formula  symmetry  case  method  result  observed
orthorhombic Ga2Nb5TiC2  Amm2  -  r2SCAN  ρ 7.618 g cm⁻³; average nearest-neighbour interatomic distance 2.266 Å; a-axis length 8.384 Å; lattice parameter b 3.255 Å; c lattice constant 10.80 Å; mean distance between the niobium site and the 2 closest atoms 2.196 Å  -
hexagonal CrTiP  P-62m  -  r2SCAN  a-axis length 6.378 Å; c lattice constant 3.227 Å; ρ 5.734 g cm⁻³; average nearest-neighbour interatomic distance 2.395 Å; distance from chromium to the closest atom in its first coordination shell 2.286 Å; distance from Cr to its farthest first-shell neighbor 2.806 Å  a = 6.4, c = 3.29 Å (diffraction)
orthorhombic InB3N2P2  Pmm2  +3% biaxial strain in (010), no Poisson relaxation  GW (G0W0 from HSE06)  theoretical min. direct gap 0.925 eV; median photon energy hν for optical transitions 2.913 eV  -
tetragonal AlZn2NaSe4  I-42m  -  PBEsol  B_0 51 GPa  -